DFT results

We ran BEEF-vdW on Cs2 F5 Mn1 in P4/mmm (+1.5% (001) biaxial strain) (remark: not the ground state) and found that its largest on-site spin moment is 3.673 μ_B, its magneto-crystalline anisotropy energy per atom (positive values indicate an easy axis) is 0.123 meV atom⁻¹, its K$_{u}$ is 0.913 MJ/m³ and its element-resolved orbital moment for the most magnetic element is -0.031 μ_B. When W3VS7Te in P3m1 (spins ferromagnetic) is calculated with HSE06+D3(BJ), the largest on-site spin moment is 1.121 μ_B. When GdBi2O4Cl in P4/mmm (-3% biaxial strain in the (001) plane) is calculated with LDA (VWN), the largest on-site spin moment is 6.893 μ_B. We ran r²SCAN+rVV10 on β-Mn$_{2}$V$_{2}$O$_{7}$ in C2/m (-0.8% (001) biaxial strain) and found that its largest on-site spin moment is 4.107 μ_B. Experiment gives unstrained Mn2V2O7 (alpha, triclinic, P-1) an ordered moment of 5.19 μB (single crystal, for Mn, 4 K, single-crystal neutron diffraction refinement). When Cu1 O6 V2 in P-1 (uniaxially strained by +2% along [001]) is calculated with PBEsol+U, the largest on-site spin moment is 0.749 μ_B. In the lab, Cu1 O6 V2 (P-1) shows an ordered moment of 0.72 μB (for Cu, assuming one of two possible magnetic structures, extrapolated to 0 K, by neutron diffraction, on a powder). When I6 Nb1 V1 in P-31m (uniaxially strained by +1.5% along [11-20]) is calculated with HSE06+D3(BJ), the largest on-site spin moment is 2.552 μ_B. We ran MGGAC on Fe1 Mg2 O6 Ru1 in R3 (R3-ordered, unlike-pair fraction 23%) (remark: doubtful) and found that its largest on-site spin moment is 4.203 μ_B. We ran SCAN+rVV10 on TiWAl10 in P312 (remark: doubtful) and found that its largest on-site spin moment is 0.753 μ_B. When Cs1 F6 Os1 in R-3m is calculated with mTASK, the largest on-site spin moment is 2.526 μ_B. We ran HSE on Cl2 F1 H1 K1 V1 in Pmmm and found that its largest on-site spin moment is 1.907 μ_B. We ran r²SCAN+rVV10 on stannite-type CuMn2InSe4 in I-42m and found that its largest on-site spin moment is 4.340 μ_B. We ran PBEsol+U on PbNiC2O6 in R-3m (at 5 GPa) and found that its largest on-site spin moment is 1.752 μ_B.